BLYP predicts that Sr_Rb in Rb2HgSnTe4 (space group I-42m) (sublattice concentration 1/8) has a calculated widest gap near the Fermi level of 0.354 eV and a calculated gap between filled and empty levels of 0.000 eV.
rVV10 gives neutral Cu_i in NbCl2BrI (space group Immm) (periodic cell with 30 atoms) a calculated widest gap near the Fermi level of 0.726 eV and a calculated gap between filled and empty levels of 0.000 eV.
Experimentally, Sr2CoB2O6 (C2/m) has a band gap of 3.5 eV (powder, UV-vis diffuse reflectance). HISS gives Sr2CoB2O6 (space group C2/m) (remark: not the ground state) a calculated widest gap near the Fermi level of 5.617 eV, a calculated gap between filled and empty levels of 5.617 eV and a largest spin moment on one atom of 2.726 μB.
r2SCAN meta-GGA predicts that BaPb2Ti3O9 (space group Pm) has a calculated widest gap near the Fermi level of 2.391 eV and a calculated gap between filled and empty levels of 2.391 eV.
SOGGA11-X predicts that Sb_Ru in NaBa3Ru2O9 (space group P63/mmc) (sublattice concentration 1/4) (remark: not the ground state; doubtful) has a calculated widest gap near the Fermi level of 1.577 eV and a calculated gap between filled and empty levels of 1.577 eV.
DFT-LDA gives Cl_S in CsCuS (space group Cmcm) (sublattice concentration 1/12) (remark: doubtful) a calculated widest gap near the Fermi level of 0.653 eV.
Experiment gives undoped BaNb2O6 (C2221) a band gap of 3.84 eV (powder, diffuse reflectance). HSE06 hybrid DFT predicts that Ge_O (site 3 of 3) in BaNb2O6 (space group Pbam) (Ge doping level: 4.17%) has a calculated widest gap near the Fermi level of 2.333 eV and a calculated gap between filled and empty levels of 1.315 eV.
HSE06 hybrid DFT predicts that Te_I (site 1 of 3) in CsBe2I5 (space group C2) (sublattice concentration 1/20) has a calculated widest gap near the Fermi level of 3.301 eV, a calculated gap between filled and empty levels of 1.390 eV, a net spin moment of the cell of 1 μB and a largest spin moment on one atom of 0.374 μB.